Within r2SCAN+rVV10, BaPd2Bi (Pmmn) is found to have a Ba 5p PDOS per atom integrated over occupied states of 6.0, an EF-referenced center of mass of the occupied Ba 5p partial DOS of -13.90 eV, a Pd 4d PDOS per atom integrated over occupied states of 9.5, an EF-referenced center of mass of the occupied Pd 4d partial DOS of -2.78 eV, a Bi 6s PDOS per atom integrated over occupied states of 1.7 and an EF-referenced center of mass of the occupied Bi 6s partial DOS of -11.36 eV. Nb5V5Ge6 (Amm2) was studied in r²SCAN, where its average volume of niobium atoms by Bader partitioning equals 16.0 Å³, its average volume of vanadium atoms by Bader partitioning equals 11.1 Å³ and its average volume of germanium atoms by Bader partitioning equals 18.2 Å³. PtAl2Br8 (C2/m) was studied in r2SCAN+SOC, where its spin splitting of the valence band equals 0.00 meV, its spin-splitting parameter α of the valence band equals 0.00 eV Å, its conduction-electron spin splitting equals 0.00 meV and its spin-splitting coefficient α for conduction electrons equals 0.00 eV Å. rubidium cadmium chloride (Pnma) was studied in r2SCAN+rVV10 shifted to the HSE06 gap, where its static refractive index n(0) equals 1.75, its ε∞ equals 3.07, its index of refraction n for 589 nm light equals 1.78, its long-wavelength birefringence equals 0.018, its birefringence (λ = 589 nm) equals 0.019 and its Abbe number Vd equals 41. In the lab, it shows a refractive index of 1.694 (powder, at 589 nm, least principal value, grain immersion in white light). Within r²SCAN, Sc6Sn2O (Fm-3m) is found to have a ħω_p of 2.61 eV, a root mean square (RMS) electron velocity on the Fermi surface of 3.16 ×10⁵ m/s, a ρ·λ of 23.7 ×10⁻¹⁶ Ω m² and a transport spin polarisation of -20 %. Within r²SCAN, Ca3Ag3AsP2 (P-62m) is found to have a shear modulus G of 43.7 GPa, a Young's modulus of 109 GPa, a transverse contraction ratio of 0.24, a mass per unit volume of 5.25 g cm⁻³, a bulk modulus of 71.0 GPa and a universal anisotropy index (5G_V/GR + KV/KR − 6) of 0.03. TiNb6In2 (C2/m) was studied in r²SCAN, where its V/N equals 18.7 A^3/atom. Within r²SCAN, Mg6GaBi (Amm2) is found to have a real part of the relative permittivity at 633 nm of -29 and an optical dielectric constant (imaginary part, 633 nm) of 25. Within HSE, CaAcMo2O8 (I-4) is found to have a calculated bandgap energy of 1.26 eV. Within r2SCAN+rVV10, C20H38N2O8 (P-1) is found to have a valence-band separation Ev1 − Ev2 of 0.04 eV. Within r²SCAN, Sc2CuGa3 (Pmm2) is found to have a Sc 3d partial density of states at the Fermi level per eV per Sc atom of 1.12, a Cu 3d partial density of states at the Fermi level per eV per Cu atom of 0.14, a Ga 4s partial density of states at the Fermi level per eV per Ga atom of 0.020 and a Ga 4p partial density of states at the Fermi level per eV per Ga atom of 0.25. Within r²SCAN, Ag4SbSe5 (I4/m) is found to have an interband imaginary permittivity ε″ at 0.5 eV of 94, an interband imaginary permittivity ε″ at 0.75 eV of 43, an interband imaginary permittivity ε″ at 1 eV of 17, an interband imaginary permittivity ε″ at 1.25 eV of 9.8, an interband imaginary permittivity ε″ at 1.5 eV of 9.5 and an interband imaginary permittivity ε″ at 2 eV of 6.7. Within r²SCAN, SrAg5Al7 (Imm2) is found to have a Sr 4d partial density of states at the Fermi level per eV per Sr atom of 0.43, an Ag 4d partial density of states at the Fermi level per eV per Ag atom of 0.047 and an Al 3p partial density of states at the Fermi level per eV per Al atom of 0.23. C22H26CuF6N6O2Si (P-1) was studied in r2SCAN+rVV10, where its Si 3p PDOS per atom integrated over occupied states equals 0.6, its mean energy of the filled silicon 3p states measured from the valence band edge equals -6.08 eV, its C 2p PDOS per atom integrated over occupied states equals 2.7, its mean energy of the filled carbon 2p states measured from the valence band edge equals -5.34 eV, its O 2p PDOS per atom integrated over occupied states equals 4.7 and its mean energy of the filled oxygen 2p states measured from the valence band edge equals -3.87 eV. ZrRhGa2 (Cmcm) was studied in r²SCAN, where its Ga 4p PDOS per atom integrated over occupied states equals 2.3 and its EF-referenced center of mass of the occupied Ga 4p partial DOS equals -3.20 eV. Sc4Pb2N (I4/mmm) was studied in r²SCAN, where its net spin moment μS from a spin-orbit calculation equals 0.55 μB per formula unit. LaIrSiH (P4/nmm) was studied in r²SCAN, where its nearest-neighbour bond length d(Ir–Si) equals 2.40 Å and its nearest-neighbour bond length d(La–H) equals 2.45 Å. Within r²SCAN, NiAuSn4 (P2_1/c) is found to have a Ni 3d PDOS per atom integrated over occupied states of 8.9, an EF-referenced center of mass of the occupied Ni 3d partial DOS of -2.23 eV, an Au 5d PDOS per atom integrated over occupied states of 9.6, an EF-referenced center of mass of the occupied Au 5d partial DOS of -4.71 eV, a Sn 5s PDOS per atom integrated over occupied states of 1.6 and an EF-referenced center of mass of the occupied Sn 5s partial DOS of -6.96 eV. Within r2SCAN+rVV10 shifted to the HSE06 gap, K3Ac2BiS6 (C2/m) is found to have an absorption threshold for vertical transitions at α = 1 μm⁻¹ of 3.96 eV, a calculated onset energy in excess of the band gap Eg of 0.15 eV, an absorption threshold for vertical transitions at α = 10 μm⁻¹ of 4.10 eV, an absorption coefficient at 589 nm from direct transitions of 0.00 per μm and an ideal PCE at 0.5 μm absorber thickness (direct transitions only) of 0.0 %. Within r²SCAN, Ca2Sc2Ge2O (I4/mmm) is found to have a CIELAB lightness L* of 68, a color coordinate a* of 5, a CIELAB yellow-blue coordinate b* of -7 and a colour coordinate C* (CIELAB) of 8. Within r²SCAN, TlSr2Nb3O10 (P4/mmm) is found to have an electron effective mass for density of states calculations of 0.89 m_e, an electron effective density of states (Nc) at 300 K of 2.1e+19 cm⁻³, an energy difference between the first and second conduction bands of 0.49 eV, an effective mass of a hole (m*h) of 2.3 m_e, a valence-band density-of-states effective mass of 4.8 m_e and an effective density of states at the valence band edge at 300 K of 2.6e+20 cm⁻³. CuPtS4 (C2/c) was studied in r2SCAN+rVV10, where its Cu 3d PDOS per atom integrated over occupied states equals 9.6, its EF-referenced center of mass of the occupied Cu 3d partial DOS equals -3.19 eV, its Pt 5d PDOS per atom integrated over occupied states equals 8.6, its EF-referenced center of mass of the occupied Pt 5d partial DOS equals -3.43 eV, its S 3p PDOS per atom integrated over occupied states equals 4.3 and its EF-referenced center of mass of the occupied S 3p partial DOS equals -4.62 eV. Within r2SCAN+rVV10, LaYSbAs (R3m) is found to have a shear modulus G of 41.7 GPa, a Young's modulus of 104 GPa, a transverse contraction ratio of 0.25, a mass per unit volume of 5.99 g cm⁻³, a bulk modulus of 68.4 GPa and a universal anisotropy index (5G_V/GR + KV/KR − 6) of 0.99. Ba5MgAu2 (I4/mcm) was studied in r²SCAN, where its site-projected magnetic moment of Mg equals -0.17 μ_B. Ta2Nb (P-3m1) was studied in r²SCAN, where its magnitude of the Nb quadrupole coupling constant equals 8.70 MHz and its highest Nb NQR frequency equals 1.45 MHz. Within r2SCAN+rVV10 shifted to the HSE06 gap, HgPu2Br6 (C2/m) is found to have a RI (589 nm, ⊥ bc plane) of 2.03, a n (E ∥ c, λ = 589 nm) of 2.08 and a refractive index nb at 589 nm of 2.22. K2BaMo2O8 (R-3m) was studied in r²SCAN, where its basal-plane hole effective mass equals 4.2 m_e and its mh* (∥ c) equals 35 m_e. Mg5CrRh6 (Immm) was studied in r²SCAN, where its average partial charge on magnesium by Bader partitioning equals 1.59 e, its average partial charge on chromium by Bader partitioning equals 0.92 e and its average partial charge on rhodium by Bader partitioning equals -1.47 e. HfMnB4 (P6/mmm) was studied in r²SCAN, where its log-log slope of magnetic moment versus volume equals 1.22 and its bulk modulus equals 221 GPa. C7H7CeN2O8 (P-1) was studied in r2SCAN+rVV10, where its total magnetic moment per atom equals 0.04 μ_B/atom. Fr2Cd2S3 (C2/m) was studied in r2SCAN+SOC, where its spin splitting of the valence band equals 0.00 meV, its spin-splitting parameter α of the valence band equals 0.00 eV Å, its conduction-electron spin splitting equals 0.00 meV and its spin-splitting coefficient α for conduction electrons equals 0.00 eV Å. Rb3CuMn2Cl9 (C2/m) was studied in r2SCAN+U, where its nearest-neighbour bond length d(Cu–Cl) equals 2.34 Å, its nearest-neighbour bond length d(Mn–Cl) equals 2.42 Å and its nearest-neighbour bond length d(Rb–Cl) equals 3.33 Å.